Calculations on scandium hafnium tantalum oxide (ScHf2TaO8) (space group I-4) ((001) plane strained biaxially by +2%) with PBEsol (remark: without LO-TO splitting) yield a highest optical phonon frequency at Γ of 776 cm⁻¹.

With rev-vdW-DF2, we obtain for 2H-WSSe ((0001) plane strained biaxially by -1%) (remark: without LO-TO splitting) a highest optical phonon frequency at Γ of 413 cm⁻¹. Experiment gives WSSe (P3m1) a highest zone-centre phonon of 422 cm⁻¹ (film, 1 layer, 10 K, Raman).

Calculations on ordered ZrS1.75Se0.25 (space group R3m) with PET-MAD-S 1.6 (machine-learned potential) (remark: without LO-TO splitting) yield a highest optical phonon frequency at Γ of 325 cm⁻¹.

With SevenNet-0 (machine-learned potential), we obtain for MnNiAl4 intermetallic (space group I4/mmm) (remark: without LO-TO splitting) a highest optical phonon frequency at Γ of 332 cm⁻¹.

Calculations on CdCl2-type nickel chloride (space group R-3m) ((0001) plane strained biaxially by -2%) with PBE+D3(BJ) (remark: without LO-TO splitting) yield a highest optical phonon frequency at Γ of 265 cm⁻¹.

With PET-OMat-S (machine-learned potential), we obtain for Co3GaSnS2 (space group R-3m) (remark: without LO-TO splitting) a highest optical phonon frequency at Γ of 439 cm⁻¹.

With rigid-ion Morse (force field), we obtain for lime (calcium oxide) (P = 6 GPa) (remark: without LO-TO splitting) a highest optical phonon frequency at Γ of 436 cm⁻¹. In experiments on CaO (Fm-3m) at ambient pressure, the highest zone-centre phonon is 295 cm⁻¹ (infrared dielectric response).

Calculations on tantalum tungsten molybdenum selenide (TaWMo2Se8) (space group Pmm2) with GFN1-xTB (tight binding) (remark: without LO-TO splitting) yield a highest optical phonon frequency at Γ of 297 cm⁻¹.

Calculations on ordered Sn0.25Ge0.75Se0.5Te0.5 (space group Pm) with rVV10 (remark: without LO-TO splitting) yield a highest optical phonon frequency at Γ of 189 cm⁻¹.

Calculations on Au7GeSi (space group P3m1) with MACE-MPA-0 (machine-learned potential) (remark: without LO-TO splitting) yield a highest optical phonon frequency at Γ of 174 cm⁻¹.

Calculations on bismuth sulfide (space group R-3m) with PBE+D3(BJ) (remark: without LO-TO splitting) yield a highest optical phonon frequency at Γ of 264 cm⁻¹.

With r2SCAN, we obtain for PbBaPBr (space group Pmm2) (remark: without LO-TO splitting) a highest optical phonon frequency at Γ of 269 cm⁻¹.